Calculated properties

| compound | symmetry | theory | mean atomic volume [Å³ per atom] | measured |
|---|---|---|---|---|
| NbN | Fm-3m | DFT-r2SCAN | 10.7 | volume = 10.52 Å³/atom (diffraction) |
| K3NaSr3Mn12Ga4As14Te2 | P-3m1 | DFT-r2SCAN | 24.9 | - |
| hexagonal Zn$_{5}$Sr | P6/mmm, hexagonal | DFT-r2SCAN | 18.2 | Zn5Sr (Pnma): volume = 19.59 Å³/atom (diffraction) |
| rhombohedral PbPt$_{4}$Ge$_{6}$P$_{6}$ | R$\bar{3}$, rhombohedral | DFT-PBEsol | 17.3 | - |
| tetragonal ZnGeN$_{2}$ | P$\bar{4}$m2, tetragonal | DFT-r2SCAN | 11.3 | ZnGeN2 (Pna21): volume = 11.40 Å³/atom (diffraction) |
| hexagonal SnNaSb | P6$_{3}$mc, hexagonal | DFT-HSE06 | 32.0 | - |
| cubic In$_{4}$AuPt$_{3}$Mg$_{4}$Li$_{4}$ | P$\bar{4}$3m, cubic | DFT-PBEsol | 16.8 | - |
| rhombohedral Sn$_{3}$LaKSe$_{5}$ | R3m, rhombohedral | DFT-r2SCAN | 30.1 | - |
| monoclinic Sn$_{3}$Cd$_{2}$O$_{8}$ | C2/m, monoclinic | DFT-r2SCAN | 13.6 | - |
| monoclinic Sb$_{2}$Te | C2/m, monoclinic | rev-vdW-DF2 | 32.1 | - |
| Li2MgBi | Fm-3m | r²SCAN+rVV10 | 20.6 | - |
| orthorhombic Re$_{2}$TaB | Cmcm, orthorhombic | DFT-r2SCAN | 13.1 | - |